{"compound": "tetragonal MoReS6", "space_group": "#83", "method": "MACE-MPA-0 (machine-learned potential)", "average volume per atom [Å^3/atom]": 21}
{"compound": "fluorite-type CoSi2", "space_group": "#225", "measured": "C44 = 84 GPa (single crystal, 298 K, ultrasonic), Debye temperature = 520 K (calorimetric, low-temperature specific heat)", "method": "PBE", "elastic modulus C44 [GPa]": 86.82, "Poisson's ratio (Hill)": 0.335, "longitudinal wave velocity of the polycrystalline aggregate [km/s]": 7.336, "S-wave velocity of the polycrystalline material [km/s]": 3.651, "θD from the mean sound velocity [K]": 521.0}
{"compound": "tetragonal Sr2RuSnO6", "space_group": "#87", "system": "+0.8% uniaxial strain along [001]", "method": "SevenNet-0 (machine-learned potential)", "strain-induced change in total energy [meV/atom]": 0.444, "uniaxial tensile stress (negative in compression) [GPa]": 1.317}
{"compound": "monoclinic TaVSe5", "space_group": "#6", "method": "HSE06", "calculated minimum direct energy gap [eV]": 0.895}
{"compound": "orthorhombic ZrTiSi2", "space_group": "#26", "method": "PBE", "average volume per atom [Å^3/atom]": 16}
{"compound": "Mn6AuZnN2", "space_group": "P4/mmm", "method": "LDA", "DOS spin polarization near EF [%]": -7.95, "maximum site-projected spin moment [μB]": 2.781}
{"compound": "rhombohedral ScAl2InO6", "space_group": "#146", "method": "LDA", "average volume per atom [Å^3/atom]": 10}
{"compound": "trigonal PdCu5Sn6", "space_group": "#164", "method": "rSCAN", "remark": "doubtful: it includes the strain energy of another functional's geometry", "formation enthalpy [eV/atom]": -0.1}
{"compound": "tetragonal BiFeO3", "method": "PW91", "remark": "not the ground state; doubtful: it includes the strain energy of another functional's geometry", "formation enthalpy [eV/atom]": -1.3}
{"compound": "monoclinic V2TaTiC4", "space_group": "#12", "method": "PBEsol", "formation enthalpy [eV/atom]": -0.7}
{"compound": "Lu2Si2O7", "space_group": "C2/m", "system": "on the lattice of Sc2Si2O7", "method": "PBE", "lowest ω_opt(Γ) (< 0 if imaginary) [cm⁻¹]": 84.75}
{"compound": "Ru3Co3Ni", "space_group": "R3m", "system": "+3% uniaxial strain along [0001]", "method": "PBEsol", "average volume per atom [Å^3/atom]": 12}
{"compound": "tetragonal Ba3ZrTi2O9", "space_group": "#123", "system": "+3% shear strain between [100] and [001]", "method": "PBEsol", "nearest-neighbor distance averaged over all atoms [Å]": 2.148, "shortest Ti–neighbor distance in the first coordination shell [Å]": 1.936, "maximum first-shell bond length around titanium [Å]": 2.030}
{"compound": "cubic Au", "space_group": "#225", "measured": "volume = 16.96 Å³/atom (diffraction)", "method": "PBE", "average volume per atom [Å^3/atom]": 18}
{"compound": "trigonal LaYO3", "space_group": "#156", "method": "LDA", "calculated minimum direct energy gap [eV]": 4.313}
{"compound": "orthorhombic AlBN2", "space_group": "#38", "system": "at 3 GPa", "method": "rev-vdW-DF2", "average volume per atom [Å^3/atom]": 9}
{"compound": "tetragonal BaPbHf2O6", "space_group": "#123", "system": "-1.6% biaxial strain in the (001) plane", "method": "PBE", "electron effective mass [m_0]": 0.64}
{"compound": "hexagonal Al2B2N3As", "space_group": "#187", "method": "rVV10", "theoretical density [g/cm^3]": 2.437, "nearest-neighbor distance averaged over all atoms [Å]": 1.910, "a-axis lattice constant [Å]": 3.308, "lattice constant c [Å]": 13.84, "mean distance between the arsenic site and the 3 closest atoms [Å]": 1.910}
{"compound": "rhombohedral GaAl6N7", "space_group": "#160", "method": "PBEsol", "average volume per atom [Å^3/atom]": 11}
{"compound": "monoclinic CdInS2Br", "space_group": "#12", "method": "PBE+D3(BJ)", "remark": "doubtful", "harmonic average of the effective mass of holes over crystal directions [m_0]": 0.911}
{"compound": "cubic MnPtAs", "space_group": "#216", "system": "no spin", "method": "PBE", "remark": "doubtful", "electronic density of states near the Fermi level (within about 0.4 eV) [states/eV per atom]": 2.319}
{"compound": "monoclinic HgSb4", "space_group": "#14", "method": "PBE", "remark": "doubtful: the gap is so narrow that the bands may be inverted", "electron effective mass [m_0]": 0.32}
{"compound": "hexagonal In2GaAlO6", "space_group": "#187", "system": "-2.25% biaxial strain in the (0001) plane", "method": "GW (G0W0@PBE)", "calculated minimum direct energy gap [eV]": 4.075}
{"compound": "Cs2AuSbCl6", "space_group": "P4/mmm", "system": "at 1 GPa", "method": "PBEsol", "remark": "doubtful", "DOS(EF) [states/eV per atom]": 0.170}